DFT results

- C5FeO5 (C2/c), at 8 GPa: MACE-MPA-0+D3(BJ) (machine-learned potential) volume 12.0 Å³/atom; vs experimental value: C5FeO5 (C2/c) at ambient pressure: volume 16.01 Å³/atom (diffraction)